Simulation summary

When tetragonal C1 N2 Zn1 [I-4m2] is calculated with r2SCAN+rVV10, the change of the mean refractive index with pressure is 4.85 10⁻³ per GPa, the largest stress-optic coefficient is 64.9 per TPa, the largest acousto-optic figure of merit for longitudinal sound is 3.15 10⁻¹⁵ s³/kg and the largest Brillouin figure n⁷p²/ρv is 237.6 10⁻⁹ m² s/kg.
We ran r2SCAN meta-GGA on the (01-18) surface of KBaIn2Nb4O12 [R-3m] and found that its surface energy is 0.76 J/m².
We ran isotropic Eliashberg theory in r2SCAN on rhombohedral B2 C1 Sc2 [R-3m] (spin-orbit: if heavy) and found that its superconducting temperature by isotropic Eliashberg theory is 0.5 K.
We ran r2SCAN+U on rhombohedral Hf1 O3 V1 [R-3] and found that its energy of formation is -3.13 eV per atom.
We ran r2SCAN meta-GGA on orthorhombic Au2 Lu1 Pd2 [Cmmm] and found that its bulk modulus is 145 GPa.
When Cu3Au-type Zr3In is calculated with r2SCAN+rVV10, the energy of formation is -0.31 eV per atom.
We ran r2SCAN meta-GGA on orthorhombic Ge3 O8 Sn1 [Immm] and found that its density is 6.42 g/cm³, its energy above competing phases is 42 meV/atom and its cohesive energy is 4.92 eV/atom.
When Cd3O2Se [Pnma] (no spin) is calculated with r2SCAN+rVV10, the energy of formation is -1.02 eV per atom.
When a (110)-oriented surface of cubic Au2 Mg1 Y1 [Fm-3m] is calculated with r2SCAN meta-GGA, the work function is 3.44 eV.
When hexagonal B4 Hf1 Nb1 [P6/mmm] is calculated with r2SCAN meta-GGA, the resistivity at 300 K of a square wire 8 nm wide in r2SCAN is 16.9 μΩ cm.
Experiment gives CdVO3 (Pnma) a volume of 13.39 Å³/atom (diffraction). When CdVO3 [Cmcm] is calculated with r2SCAN+U, the volume is 16.2 Å³ per atom.
We ran G0W0 from r2SCAN on Sr2Al3O6 [I-43m] (gap: G0W0) and found that its computed least direct gap by G0W0, before the exciton is 2.01 eV.
We ran r2SCAN meta-GGA on Zr8O15 [P1] and found that its volume is 12.2 Å³ per atom.
We ran r2SCAN+U on rhombohedral O4 W1 Zr1 [R-3m] (temperature: 300) and found that its share of the heat-carrying phonons' scattering that is by four-phonon collisions in r2SCAN+U at 300 K is 4 % and its free path beyond which half of the heat is carried at 300 K by the Boltzmann equation in r2SCAN+U is 37.2 nm.
We ran DFT (PBEsol) on a (211)-oriented surface of cubic Al4 Ir3 Os1 [Im-3m] and found that its surface energy is 2.93 J/m².
When a (110)-oriented surface of cubic Ag6 Mg9 Sb8 [F-43m] is calculated with r2SCAN meta-GGA, the surface energy is 0.48 J/m².